DFT results

* scandium aluminum nitride ScAlN2 in P3m1, trigonal, +1.5% biaxial strain in the (0001) plane: PBE lowest optical phonon frequency at Γ (imaginary shown as negative) 215.2 1/cm, direction-averaged optical dielectric constant 5.899
* scandium gallium aluminum nitride ScGaAl2N4 in Pm, monoclinic, +4.5% biaxial strain in the (010) plane: PET-MAD-S 1.6 (machine-learned potential) ΔE vs. the undeformed cell 51.32 meV atom⁻¹, mean in-plane stress (negative in compression) 15.34 GPa
* Ag4In intermetallic in P-6m2, hexagonal: SevenNet-l3i5 (machine-learned potential) G_Hill 12.37 GPa, VRH-averaged elastic modulus E 35.13 GPa, elastic constant C11 90.76 GPa, elastic constant C12 72.35 GPa, elastic constant C13 58.61 GPa, elastic constant C33 95.48 GPa
* In2PAs in Cm, monoclinic: PBE+D3 mean atomic volume 27.5 A^3/atom
* tungsten sulfide WS2, 2D sheet, on the lattice of WSe2: PBE mean NN distance 2.451 angstrom, thickness between the outermost atoms 3.057 angstrom, average distance from the S site to its 3 nearest neighbors 2.451 angstrom
* NaCuNb2O6 in R3: HSEsol calculated energy band gap 2.03 eV
* sodium lithium niobium oxide NaLiNb2O6 in R3, rhombohedral, +0.5% biaxial strain in the (10-10) plane: PBE calculated direct band gap 3.229 eV
* Ru in Im-3m: r2SCAN mean atomic volume 14.0 A^3/atom [expt.: Ru (P63/mmc): volume = 13.55 Å³/atom (diffraction)]
* HfCoIrSi2 in Cmme: PET-OMat-S (machine-learned potential) G_Hill 90.98 GPa, VRH-averaged elastic modulus E 236.3 GPa, ν_H 0.298, longitudinal sound velocity v_l (polycrystalline) 5.342 km/s, aggregate shear-wave velocity V_S 2.863 km/s, Debye temperature derived from elastic moduli 390.1 K
* In2Ga2SbBi3 in Pm, monoclinic: revTPSS (remark: doubtful: the k-mesh, or the interpolation on it, may be too coarse) average DOS within approximately ±0.2 eV of the Fermi level 0.248 states/eV per atom
* magnesium hafnium oxide MgHf2O5 in Cmcm, orthorhombic: LAK (remark: doubtful: it includes the strain energy of another functional's geometry) formation energy from the elements -3.70 eV atom⁻¹
* In2ScAlO6 in P4/mmm: MACE-MPA-0 (machine-learned potential) formation energy from the elements -2.01 eV atom⁻¹